According to CHGNet 0.3.0 (machine-learned potential), fluorite-type Ga2Au has a mean atomic volume of 20.0 Å^3/atom. Measurements on it find a volume of 18.57 Å³/atom (diffraction).

According to DFT (PBE), Sn3SiGe4 [Amm2, #38] (-0.8% strain applied along the [001] axis) has a mean atomic volume of 28.0 Å^3/atom.

At the PBE+U level, rubidium cobalt hafnium fluoride (RbCoHfF7) [Cmcm, #63] shows a mean atomic volume of 14.8 Å^3/atom.

According to EAM (force field), intermetallic FePtPdNi [Pmmm, #47] has a mean atomic volume of 12.9 Å^3/atom.

According to PET-OMat-S (machine-learned potential), Lu2FeCoC2 [Pmmm] (+1.2% biaxial strain in the (100) plane) has a mean atomic volume of 14.6 Å^3/atom.

According to DFT (PBE), zirconium titanium nitride (Zr2Ti3N5) [C2/m, #12] (-1.2% strain applied along the [001] axis) has a mean atomic volume of 10.6 Å^3/atom.

According to DFT (PBE), scandium indium gallium oxide (ScIn2GaO6) [R3, #146] has a mean atomic volume of 12.1 Å^3/atom.

According to PBE+rVV10L, molybdenum mononitride (MoN) [I4/mmm, #139] has a mean atomic volume of 11.7 Å^3/atom. As measured, MoN (P63mc) has a volume of 10.01 Å³/atom (diffraction).

According to PET-OMat-S (machine-learned potential), indium gallium aluminum phosphide (In2GaAlP4) [P-4m2, #115] ((001) plane strained biaxially by +1%) has a mean atomic volume of 23.7 Å^3/atom.

According to DFT (PBE), Hg2SSe [P3m1, #156] ((0001) plane strained biaxially by -0.75%) has a mean atomic volume of 28.6 Å^3/atom.

At the DFT (r2SCAN) level, TaNbO5 [Pmc21] shows a mean atomic volume of 17.2 Å^3/atom.

According to DFT (PBEsol), R-phase bismuth ferrite (under 7.5 GPa pressure) has a mean atomic volume of 11.4 Å^3/atom. Experiment gives BiFeO3 (R3c) at ambient pressure a volume of 12.40 Å³/atom (10 K, diffraction).